{"compound": "W₂MoCo₂Ni₇", "space_group": "C2/m, monoclinic", "system": "-1.5% biaxial strain in the (010) plane", "method": "GGA-PBEsol", "V/N [Å³ per atom]": 11.3}
{"compound": "ReO3-type WO₃", "system": "at 20 GPa", "method": "GGA-PBEsol", "V/N [Å³ per atom]": 12.8, "expt.": "WO3 (P21/c) at ambient pressure: volume = 13.22 Å³/atom (diffraction)"}
{"compound": "SrW₂S₆", "space_group": "C2/m, monoclinic", "method": "r2SCAN meta-GGA", "V/N [Å³ per atom]": 23.9}
{"compound": "Fe3Ge", "space_group": "Fm-3m", "system": "+1% biaxial strain in the (110) plane", "method": "MACE-MPA-0 (machine-learned potential)", "V/N [Å³ per atom]": 12.1, "expt.": "unstrained Fe3Ge (P63/mmc): volume = 12.21 Å³/atom (diffraction)"}